[HSE06] Sr₃PtHf₂O₉ [P2₁/c, monoclinic]: computed least direct gap = 4.27 eV, density = 8.09 g/cm³, energy above competing phases = -1 meV/atom
[r²SCAN] Zn9Ge8Ta2O30 [R-3]: bulk modulus = 185 GPa
[r2SCAN+rVV10] Na₆Mg(SO₄)₄ [P1, triclinic]: volume = 12.2 Å³/atom; vs experimental value: Na6Mg(SO4)4 (P21/c): volume 12.57 Å³/atom (diffraction)
[rev-vdW-DF2] Sr4Sm4Ga3AlO16 [P1] (remark: 4f moments left out): net magnetic moment = 0.00 μB/atom
[HSE06+D3] SiSe2 [C2/c]: computed band gap = 2.18 eV; vs experimental value: SiSe2 (phase not stated): band gap 2.4 eV
[r2SCAN+rVV10] In₃₂GeBi₃₀Te [P4mm, tetragonal]: density = 8.67 g/cm³, energy above competing phases = 26 meV/atom, cohesive energy = 2.64 eV/atom, states at Fermi level = 0.23 per eV per atom
[r²SCAN] LiAlC [P4/nmm, tetragonal], (1 0 2) slab (remark: perhaps lowered by a distortion): surface energy = 1.06 J/m2
[r²SCAN] BaPbO2 [P21/c]: density = 7.72 g/cm³, energy above competing phases = 32 meV/atom, cohesive energy = 4.68 eV/atom
[r²SCAN] Y₁₀Rh₃Pd₂₇ [I4, tetragonal]: bulk modulus = 140 GPa
[r²SCAN] NiGeSe [Pca2₁, orthorhombic]: bulk modulus = 113 GPa
[r2SCAN+rVV10] La₂SnS₅ [Pbam, orthorhombic]: volume = 22.5 Å³/atom
[r²SCAN] Fe5Ge2As2 [P42/m]: net magnetic moment = 0.00 μB/atom
[r²SCAN] SrPtO₃ [Pbca, orthorhombic]: density = 7.87 g/cm³, energy above competing phases = 12 meV/atom, cohesive energy = 4.91 eV/atom
[r2SCAN+rVV10] KBa7Sb3Te3 [R3], (10-10) surface (remark: may be polar): surface energy = 0.62 J/m2
[r²SCAN] HfSiS₄ [C2/m, monoclinic]: density = 3.87 g/cm³, energy above competing phases = 65 meV/atom, cohesive energy = 5.02 eV/atom
[r²SCAN] PaTa [P4/nmm, tetragonal], (1 0 2) slab: work function = 3.86 eV
[r2SCAN+rVV10] HgZnBeTe₃ [Pmn2₁, orthorhombic]: bulk modulus = 51 GPa
[r²SCAN] Y6Hf7P14 [R-3]: volume = 20.6 Å³/atom
[r²SCAN] ErLuNi [Pnma, orthorhombic], (2 1 0) slab, without spin polarization: surface energy = 1.28 J/m2
[PET-MAD, on structures that it relaxed and DFT didn't] W6TeBr3Cl7 [R32], (01-12) surface (remark: on the second side of (01−12), next to W): barrier to splitting gaseous H2 by a learned potential, which relaxed the structures = 1.20 eV, barrier to splitting adsorbed H2 by a learned potential, which relaxed the structures = 1.54 eV, transition-state energy for splitting H2 by a learned potential, which relaxed the structures = 1.20 eV, energy of H2's fragments side by side by a learned potential, which relaxed the structures = 0.94 eV
[r2SCAN+U] NiTi(PO₄)₂ [Pnnm, orthorhombic]: capacity on filling it with Li = 88 mAh/g
[HSE06] LiMgZnBeScSe₅ [Pm, monoclinic]: computed band gap = 2.19 eV
[HSE06] CaCdBe₂F₈ [I4̄m2, tetragonal]: computed band gap = 8.31 eV
[r²SCAN] AgPdO₂ [I4₁/amd, tetragonal] (remark: the magnetic order is undecided): net magnetic moment = 0.00 μB/atom